Calculated properties

C18H14O2S2 (space group P-1) by rVV10 → volume 10.2 A^3/atom; vs experiment: volume = 10.94 Å³/atom (293 K, diffraction)
Li2HPSe4 (space group P1) by DFT-HSE06 → calculated minimum direct band gap 2.831 eV
rhombohedral Cu2NbVO6 (space group R3) by SevenNet-l3i5+D3(BJ) (machine-learned potential) → volume 10.7 A^3/atom
cubic La3Cu3Bi4 (space group I-43d) by DFT-HSE06 → calculated minimum direct band gap 0.600 eV
trigonal Co6NiTa2V2 (space group P3m1), ε_biax = -4.5% in the (0001) plane by DFT-PBEsol → volume 11.5 A^3/atom
rhombohedral Na3LuCl6 (space group R3) by DFT-PBEsol → volume 25.3 A^3/atom
hexagonal NpI3 (space group P63/m) by SevenNet-0+D3(BJ) (machine-learned potential) (remark: without LO-TO splitting) → highest Γ-point phonon frequency 114 1/cm
rhombohedral Ga4AlInN6 (space group R3), ε_biax = +1% in the (11-20) plane by SevenNet-0 (machine-learned potential) → strain energy per atom 2.299 meV/atom, avg. in-plane stress (+ = tension) 3.001 GPa